Q: What does DFT (PBEsol) give for ZrVAl₂ (I4/mmm) (remark: without LO-TO splitting)?
A: The maximum zone-center phonon frequency (no LO-TO splitting) is 320 cm^-1.

Q: What does DFT (PBEsol) give for CdSbAs (P3m1) (remark: without LO-TO splitting)?
A: The maximum zone-center phonon frequency (no LO-TO splitting) is 165 cm^-1.

Task: estimate the PET-MAD-S 1.6+D3(BJ) (machine-learned potential) result for MgCd₂S₂Se (Imm2) (remark: without LO-TO splitting).
Answer: maximum zone-center phonon frequency (no LO-TO splitting) 344 cm^-1

Task: estimate the DFT (PBEsol) result for CuYCl₄ (I-4) (remark: doubtful: it relaxed to a cell whose proportions differ from the given one's by over 8%; without LO-TO splitting).
Answer: maximum zone-center phonon frequency (no LO-TO splitting) 302 cm^-1

Task: estimate the DFT (PBEsol) result for MgHgZn₂Se₄ (P-4m2) (-4.5% isotropic strain within the (001) plane) (remark: without LO-TO splitting).
Answer: maximum zone-center phonon frequency (no LO-TO splitting) 340 cm^-1

Task: estimate the HSEsol result for ZnCdSe2 (P4/mmm) (remark: without LO-TO splitting).
Answer: maximum zone-center phonon frequency (no LO-TO splitting) 182 cm^-1

Task: estimate the DFT (PBEsol) result for InGa4N5 (R3m) (remark: without LO-TO splitting).
Answer: maximum zone-center phonon frequency (no LO-TO splitting) 717 cm^-1

In experiments on BaTiO3 (R3m), the highest zone-centre phonon is 522 cm⁻¹ (single crystal, Raman scattering).
Task: estimate the r2SCAN meta-GGA result for rhombohedral barium titanium oxide (R3m) (remark: without LO-TO splitting).
Answer: maximum zone-center phonon frequency (no LO-TO splitting) 543 cm^-1

Task: estimate the r2SCAN meta-GGA result for NbRuCo₂ (P4/mmm) (remark: without LO-TO splitting).
Answer: maximum zone-center phonon frequency (no LO-TO splitting) 236 cm^-1

Task: estimate the rVV10 result for Au₂P₂Se₃O (Cm) (remark: without LO-TO splitting).
Answer: maximum zone-center phonon frequency (no LO-TO splitting) 899 cm^-1

Q: What does DFT (PBEsol) give for CaYPd₄Mg₂ (P-6m2) (remark: without LO-TO splitting)?
A: The maximum zone-center phonon frequency (no LO-TO splitting) is 280 cm^-1.

In experiments on BiSeBr (Pnma), the highest zone-centre phonon is 180 cm⁻¹ (film, Raman).
Q: What does rev-vdW-DF2 give for BiSeBr (bismuth selenide bromide) (P6₃mc) (remark: without LO-TO splitting)?
A: The maximum zone-center phonon frequency (no LO-TO splitting) is 185 cm^-1.

Q: What does DFT (PBEsol) give for Mo2W7 (P-3m1) (remark: without LO-TO splitting)?
A: The maximum zone-center phonon frequency (no LO-TO splitting) is 235 cm^-1.

Task: estimate the DFT (PBEsol) result for Li₂AgInCl₆ (R3) (remark: without LO-TO splitting).
Answer: maximum zone-center phonon frequency (no LO-TO splitting) 277 cm^-1

Q: What does r2SCAN meta-GGA give for RbCdYF6 (P312) (on the lattice of RbCdBiF6) (remark: without LO-TO splitting)?
A: The maximum zone-center phonon frequency (no LO-TO splitting) is 441 cm^-1.

Task: estimate the HSE06 hybrid DFT result for TaSi (Pnma) (remark: without LO-TO splitting).
Answer: maximum zone-center phonon frequency (no LO-TO splitting) 449 cm^-1

In experiments on Si0.5Ge0.5 (diamond-type random alloy, Fd-3m), the highest zone-centre phonon is 490 cm⁻¹ (film, 300 K, Raman scattering).
Task: estimate the WC result for wurtzite SiGe (P63mc) (at 1 GPa) (remark: without LO-TO splitting).
Answer: maximum zone-center phonon frequency (no LO-TO splitting) 412 cm^-1

Task: estimate the DFT (PBEsol) result for Bi₂S₃ (bismuth trisulfide) (R-3c) (uniaxial strain ε = -0.8% along [0001]) (remark: without LO-TO splitting).
Answer: maximum zone-center phonon frequency (no LO-TO splitting) 284 cm^-1

Q: What does r²SCAN+D3(BJ)-ATM give for K₃ScNb₂O₈ (P-3m1) (remark: without LO-TO splitting)?
A: The maximum zone-center phonon frequency (no LO-TO splitting) is 905 cm^-1.

Q: What does PET-OMat-S (machine-learned potential) give for In₄PNSb₂ (Amm2) (remark: without LO-TO splitting)?
A: The maximum zone-center phonon frequency (no LO-TO splitting) is 407 cm^-1.

Task: estimate the r2SCAN meta-GGA result for TaNb₅As₂P₄ (Imm2) (-2% isotropic strain within the (001) plane) (remark: without LO-TO splitting).
Answer: maximum zone-center phonon frequency (no LO-TO splitting) 396 cm^-1

Task: estimate the SevenNet-l3i5+D3(BJ) (machine-learned potential) result for CaGeF₆ (Fm-3m) (remark: without LO-TO splitting).
Answer: maximum zone-center phonon frequency (no LO-TO splitting) 645 cm^-1

Q: What does MACE-MPA-0 (machine-learned potential) give for Mn3Pb (P63/mmc) (remark: without LO-TO splitting)?
A: The maximum zone-center phonon frequency (no LO-TO splitting) is 159 cm^-1.

Task: estimate the MACE-MPA-0 (machine-learned potential) result for Co5Al3 (Im-3m) (remark: without LO-TO splitting).
Answer: maximum zone-center phonon frequency (no LO-TO splitting) 373 cm^-1